Calculated properties

formula  space group  system  functional  result  lab value
Sc3Al2N5  R-3m  Hf substituting for Sc (site 1 of 2), 16.7% Hf  GGA-PBE  length of lattice vector a 3.086 Å; lattice parameter c 37.65 Å; average of the 6 shortest interatomic distances from the doping site 2.220 Å; volume change per atom 0.371 %  -
HfZrO4  I-4m2  F substituting for O (next to 1 Hf and 2 Zr), 25% F  GGA-PBEsol  length of lattice vector a 4.057 Å; average of the 3 shortest interatomic distances from the doping site 2.148 Å  -
Cd4 S3 Te1  P3m1  S-site As (site 2 of 3), 1 in 12  GGA-PBEsol  length of lattice vector a 4.219 Å; lattice parameter c 14.03 Å; average of the 4 shortest interatomic distances from the doping site 2.541 Å; volume change per atom 0.259 %  -
hexagonal Laves phase ZrAl2  -  Al-site Si (site 1 of 2), 1 in 24  r²SCAN  length of lattice vector a 5.263 Å; lattice parameter c 8.719 Å; average of the 6 shortest interatomic distances from the doping site 2.644 Å; volume change per atom -0.687 %  -
rock salt CdS  -  Cd-site Ag, 1 in 16  GGA-PBEsol  length of lattice vector a 5.393 Å; average of the 6 shortest interatomic distances from the doping site 2.697 Å; volume change per atom -0.653 %  -
Hf1 O4 Ti1  P21/m  Ti-site Zr, 1 in 4  GGA-PBEsol  length of lattice vector a 6.273 Å; unit-cell parameter b 3.903 Å; lattice parameter c 9.314 Å; average of the 5 shortest interatomic distances from the doping site 2.025 Å; volume change per atom 3.506 %  -
Co1 P2  P21/c  -  GGA-PBE  length of lattice vector a 5.540 Å; unit-cell parameter b 5.545 Å; lattice parameter c 5.613 Å; crystallographic density Dx 5.112 g/cc; mean NN distance 2.212 Å; lattice parameter β (conventional cell) 114.4 °  a = 5.55, b = 5.54, c = 5.61 Å (powder, on the paper's own axes), density = 5.08 g/cm³ (monoclinic, 300 K)
Mo1 N2 W1  Pnnm  -  GGA-PBE  length of lattice vector a 4.950 Å; unit-cell parameter b 5.749 Å; lattice parameter c 2.855 Å; crystallographic density Dx 12.58 g/cc; mean NN distance 2.183 Å; minimum atomic pair distance r_min 2.183 Å  -
Ge3 O9 Sb2  -  Ge-site Al in a sheet, 1 in 6  r²SCAN  length of lattice vector a 7.360 Å; unit-cell parameter b 7.263 Å; height difference Δz between the highest and lowest atoms 4.791 Å; average of the 4 shortest interatomic distances from the doping site 1.747 Å; relative variation of the area per atom 2.176 %  -
Co1 Se1  P63/mmc  -  GGA-PBEsol  length of lattice vector a 3.549 Å; lattice parameter c 5.103 Å; crystallographic density Dx 8.227 g/cc; mean NN distance 2.414 Å; minimum atomic pair distance r_min 2.414 Å  a = 3.62, c = 5.286 Å (NiAs type, 298 K), density = 7.56 g/cm³ (freboldite, X-ray density)
Hf3Ti3N4O6  Amm2  Cl substituting for O (next to 4 Ti), 8.33% Cl  r²SCAN  length of lattice vector a 10.29 Å; unit-cell parameter b 4.016 Å; lattice parameter c 10.18 Å; average of the 4 shortest interatomic distances from the doping site 2.608 Å; volume change per atom 3.335 %  -
NiAsP  Pca21  -  GGA-PBEsol  length of lattice vector a 5.551 Å; unit-cell parameter b 5.555 Å; lattice parameter c 5.552 Å; crystallographic density Dx 6.386 g/cc; mean NN distance 2.273 Å; average distance from As to its 4 nearest neighbors 2.360 Å  -